Computed values

ordered AgCl₀.₇₅Br₀.₂₅ (space group I4̄2m, no. 121) (uniaxial strain ε = +0.75% along [001]) was studied in DFT (r2SCAN), where its unit-cell edge length a equals 6.028 angstrom, its c-axis lattice parameter equals 12.19 angstrom, its mass per unit volume equals 4.631 g/cm3, its average nearest-neighbor distance equals 2.607 angstrom, its shortest bond length from Ag to its first coordination sphere equals 2.592 angstrom and its largest Ag–ligand distance in the first coordination shell equals 2.701 angstrom. rhombohedral perovskite LAO was studied in DFT (r2SCAN), where its unit-cell edge length a equals 5.364 angstrom, its c-axis lattice parameter equals 13.10 angstrom, its mass per unit volume equals 6.529 g/cm3, its average nearest-neighbor distance equals 2.025 angstrom, its shortest bond length from Al to its first coordination sphere equals 1.901 angstrom and its largest Al–ligand distance in the first coordination shell equals 1.901 angstrom. As measured, it has a = 5.386, c = 13.191 Å (diffraction) and a density of 6.532 g/cm³ (perovskite, from unit-cell volume). Within DFT (r2SCAN), Pd₂AgZn (space group Fm3̄m, no. 225) (at 12 GPa) is found to have a unit-cell edge length a of 6.082 angstrom, a mass per unit volume of 11.40 g/cm3, an average nearest-neighbor distance of 2.634 angstrom, a shortest bond length from Pd to its first coordination sphere of 2.634 angstrom, a largest Pd–ligand distance in the first coordination shell of 2.634 angstrom and a volumetric strain of -6.537 %. Within r2SCAN+D3(BJ), NbS2F2 (space group P-1) (at 4 GPa) is found to have a unit-cell edge length a of 5.188 angstrom, a b-axis length of 5.798 angstrom, a c-axis lattice parameter of 6.397 angstrom, a mass per unit volume of 4.263 g/cm3, an average nearest-neighbor distance of 2.065 angstrom and a shortest bond length from Nb to its first coordination sphere of 2.099 angstrom. HfTi₂C₃ (space group P3̄m1, no. 164) (at 10 GPa) was studied in DFT-PBEsol, where its unit-cell edge length a equals 3.615 angstrom, its c-axis lattice parameter equals 12.94 angstrom, its mass per unit volume equals 7.038 g/cm3, its average nearest-neighbor distance equals 2.080 angstrom, its shortest bond length from Ti to its first coordination sphere equals 2.072 angstrom and its largest Ti–ligand distance in the first coordination shell equals 2.180 angstrom. K₂TlInO₄ (space group P2/m, no. 10) was studied in DFT (r2SCAN), where its unit-cell edge length a equals 5.861 angstrom, its b-axis length equals 3.375 angstrom, its c-axis lattice parameter equals 6.408 angstrom, its mass per unit volume equals 6.345 g/cm3, its average nearest-neighbor distance equals 2.359 angstrom and its β angle of the conventional unit cell equals 107.7 degrees. GaAl₆P₄As₃ (space group R3m, no. 160) (ε_biax = +2% in the (112̄0) plane) was studied in DFT-PBEsol, where its unit-cell edge length a equals 3.974 angstrom, its c-axis lattice parameter equals 68.69 angstrom, its mass per unit volume equals 3.127 g/cm3, its average nearest-neighbor distance equals 2.411 angstrom, its shortest bond length from Al to its first coordination sphere equals 2.399 angstrom and its largest Al–ligand distance in the first coordination shell equals 2.491 angstrom. CsVS₂ (space group C2/c, no. 15) (uniaxial strain ε = -1% along [010]) was studied in DFT-PBEsol, where its unit-cell edge length a equals 7.345 angstrom, its b-axis length equals 12.14 angstrom, its c-axis lattice parameter equals 5.539 angstrom, its mass per unit volume equals 3.585 g/cm3, its average nearest-neighbor distance equals 2.554 angstrom and its shortest bond length from S to its first coordination sphere equals 2.220 angstrom.